Calculated properties

We ran DD-r²SCANH on LiSrSb (P4/nmm, #129) and found that its calculated band gap is 1.42 eV.
We ran GW (G0W0@PBEsol) on Be3Hg2Se3Te2 (Cm, #8) and found that its calculated band gap is 1.11 eV.
When TiSe2 (Pbcn) (-1.6% biaxial strain in the (001) plane) is calculated with DFT-r2SCAN, the calculated band gap is 0.00 eV. Measurements on unstrained TiSe2 (1T, normal state (1x1x1), P-3m1) find a band gap of 0.08 eV (300 K, ARPES).
When Li2CaMg3Au6 (Cmmm, #65) is calculated with DFT-PBEsol (remark: doubtful: it relaxed to a cell whose proportions differ from the given one's by over 8%), the calculated band gap is 0.00 eV.